According to DFT (PBEsol), ZnCuYLa [F-43m, No. 216] has a volume of 22.7 Å3/atom.
At the HSE06 hybrid DFT level, NbGaCl6 [R-3] shows a calculated bandgap of 1.93 eV.
At the optB88-vdW level, CuPdScY [F-43m, No. 216] shows a volume of 19.4 Å3/atom.
According to DFT (PBEsol), SnScMg2 [P4/mmm, No. 123] (under biaxial strain of -1.2% in the (001) plane) (remark: without LO-TO splitting) has a highest Γ-point phonon frequency of 279 cm⁻¹.
According to r²SCAN+rVV10, Ca2VO4 [I4/mmm] has a volume of 11.7 Å3/atom.
According to rVV10, NiSe2 [P-3m1] has a volume of 19.0 Å3/atom. In the lab, NiSe2 (Pa-3) shows a volume of 17.67 Å³/atom (diffraction).
At the PBEsol on HSE06 bands+SOC level, Zn3S2Se [I-4m2, No. 119] (under biaxial strain of -1% in the (100) plane) shows a directionally averaged electron mobility at 300 K of 509.4 cm²/Vs, an average electron mobility in the strained plane at 300 K of 505.2 cm²/Vs, an out-of-plane component of the electron mobility μn under in-plane strain (300 K) of 517.8 cm²/Vs, a 300 K hole mobility μp, avg. over crystal directions of 69.50 cm²/Vs, an average hole mobility in the strained plane at 300 K of 89.15 cm²/Vs and a hole mobility μ⊥ at 300 K (perpendicular to the strain plane) of 30.21 cm²/Vs.
At the r2SCAN meta-GGA level, Cd5SeTe4 [R3m] (-3% biaxial strain in the (0001) plane) (remark: without LO-TO splitting) shows a highest Γ-point phonon frequency of 190 cm⁻¹.
At the r²SCAN-L level, Ni3RhLu2 [R-3m, No. 166] (remark: doubtful: it includes the strain energy of another functional's geometry) shows a ΔHf of -0.55 eV/atom.
At the r2SCAN meta-GGA level, Ni2PtFe [F222, No. 22] shows a unit-cell edge length a of 5.186 Å, a b lattice parameter of 5.187 Å, a lattice constant c of 7.284 Å, a D_calc of 12.49 g/cc, an average distance from each atom to its closest neighbor of 2.584 Å and an avg. distance from Fe to its 12 NNs of 2.587 Å.
At the DFT (PBEsol) level, Al5N2AsSb2 [R3m, No. 160] shows a D_calc of 4.327 g/cc, an average distance from each atom to its closest neighbor of 2.198 Å, a unit-cell edge length a of 3.571 Å, a lattice constant c of 50.18 Å and a mean distance between the Al site and its first-shell neighbors of 2.267 Å.
At the r2SCAN meta-GGA level, InAlSe3 [R3c] shows an electron effective mass m* of 0.08 m₀.
According to DFT (PBEsol), B2 PtAl [Pm-3m] has a density of states within about 0.4 eV of the Fermi energy of 0.336 states/eV per atom.
At the HSE06 hybrid DFT level, ZrMgNa2Se4 [P2/m, No. 10] shows a calculated lowest direct band-gap energy E_dir of 1.505 eV.
According to MS-PBEl, NbLu6O12 [R-3, No. 148] has a density of states within about 0.4 eV of the Fermi energy of 0.487 states/eV per atom.
At the WC level, Zn2Cd2MgSe5 [Imm2, No. 44] (cell parameters taken from MgCd2Zn2S5) shows a calculated lowest direct band-gap energy E_dir of 1.594 eV.